DFT results

| formula | space group | case | experiment | method | V/N [Å3/atom] |
|---|---|---|---|---|---|
| K5AgSe3 | #189 | +0.75% isotropic strain within the (0001) plane | - | PBE+D3(BJ) | 35.6 |
| zinc monoxide | - | under uniaxial strain of -1.6% in the [1-100] direction | unstrained ZnO (P63mc): volume = 11.90 Å³/atom (293 K, diffraction) | PBE+U | 11.7 |
| ordered Si0.5Sn0.5 | #166 | - | - | GFN1-xTB (tight binding) | 26.5 |
| Ti2CN | #25 | - | - | PBE | 10.3 |